[vdW-DF3-opt1] monoclinic BiSbSe2Te [Cm, #8]: formation energy = -0.3 eV/atom
[PBEsol] trigonal NiSrTeO6 [P312, #149]: calculated band gap E_g = 1.2 eV
[HSE06] tetragonal GaNaO2 [I-42d, #122]: volume per atom = 13 Å3/atom [expt.: GaNaO2 (Pna21): volume = 13.12 Å³/atom (diffraction)]
[r2SCAN] tetragonal Cs2SiCl5Br [I4mm, #107], at the lattice parameters of Cs2GeCl5Br: ε(0) = 5
[HSE06] trigonal ordered TiS0.4Se1.2Te0.4 [P3m1, #156]: electronic density of states near the Fermi level (within about 0.4 eV) = 0.241 states/eV per atom
[SOGGA] orthorhombic Ba2F5 [Ibam, #72]: electronic density of states near the Fermi level (within about 0.4 eV) = 0.949 states/eV per atom
[HSE06] Mo2CuNi [Pmm2]: electronic density of states near the Fermi level (within about 0.2 eV) = 0.455 states/eV per atom, mean Fermi speed = 4.582 10⁵ m/s
[PBEsol] rhombohedral ZnCo3Ca2 [R-3m, #166]: elastic constant C13 = 49.67 GPa, elastic constant C33 = 143.2 GPa, elastic constant C44 = 30.02 GPa, highest spin magnetic moment among all atomic sites = 1.243 Bohr magnetons, Poisson's ratio (Voigt–Reuss–Hill average) = 0.316, aggregate compressional wave velocity V_P = 4.946 km s⁻¹
[GFN1-xTB (tight binding)] Si3Ge2Sn [I-4m2], -2.4% uniaxial strain along [001]: lowest optical-branch frequency at the BZ center (negative for an imaginary mode) = 48.37 cm^-1
[PBEsol] Rb2TeCl2Br4 [I4/m] (remark: without LO-TO splitting): top zone-centre optical mode = 255 cm^-1
[PBEsol] orthorhombic VWTa2C4 [Amm2, #38]: lowest optical-branch frequency at the BZ center (negative for an imaginary mode) = 120.7 cm^-1, electron-phonon coupling strength λ = 0.969, electron MFP at 300 K = 1.854 nm
[PET-OMAD-S (machine-learned potential)] rhombohedral ordered Ga0.5Al0.5BN2 [R3m, #160]: lowest optical-branch frequency at the BZ center (negative for an imaginary mode) = 117.8 cm^-1, average κ_L at 300 K = 36.10 W/(m K), κ_lat ⊥ c at 300 K = 44.41 W/(m K), mean phonon thermal conductivity κ_ph at 300 K, excluding phonon-isotope scattering = 37.57 W/(m K)
[PBEsol] cubic CaH2 [Fm-3m, #225]: Poisson's ratio (Voigt–Reuss–Hill average) = 0.215, aggregate compressional wave velocity V_P = 7.051 km s⁻¹, polycrystalline shear wave velocity = 4.249 km s⁻¹, θ_D from the mean sound velocity = 596.7 K
[DD-PBE0] monoclinic CH2ClF [P21, #4], at p = 1 GPa: calculated band gap E_g = 10.6 eV
[r2SCAN] Au2PdCuIn2 [C2]: electronic density of states near the Fermi level (within about 0.2 eV) = 0.387 states/eV per atom, Drude plasma energy ħω_p averaged over directions = 6.574 eV, product of resistivity and electron mean free path, averaged over directions = 10.61 10⁻¹⁶ Ω m²
[HSE06] CsKSbH [P3m1]: lowest optical-branch frequency at the BZ center (negative for an imaginary mode) = 25.35 cm^-1
[evGW0@r2SCAN] rhombohedral Mg2CdS2Se [R3m, #160], at p = 8 GPa: calculated min. direct gap = 3.414 eV
[RPA@r2SCAN] tetragonal AgPt5 [P4/mmm, #123]: formation energy = 0.0 eV/atom
[r2SCAN+D3(BJ)-ATM] ScHfTaO6 [P42nm]: formation energy = -3.6 eV/atom
[r2SCAN+rVV10] trigonal Ge5Si [P-3m1, #164]: volume per atom = 22 Å3/atom
[r2SCAN+SOC] tetragonal BiAg3S4 [I-42m, #121]: electronic density of states near the Fermi level (within about 0.2 eV) = 0.417 states/eV per atom
[HSE06] orthorhombic InCl [Cmcm, #63], (001)-plane biaxial strain: +0.75%: calculated min. direct gap = 1.904 eV
[PET-MAD-S 1.6 (machine-learned potential)] La2InGa [P4/mmm]: elastic constant C11 = 45.07 GPa, elastic constant C12 = 56.70 GPa, elastic constant C13 = 45.14 GPa, elastic constant C33 = 41.92 GPa, elastic constant C44 = 24.21 GPa
[CHGNet 0.3.0 (machine-learned potential)] trigonal ZnHg2Se3 [P3m1, #156], at p = 4 GPa (remark: doubtful: it relaxed to a cell whose proportions differ from the given one's by over 8%): volume per atom = 26 Å3/atom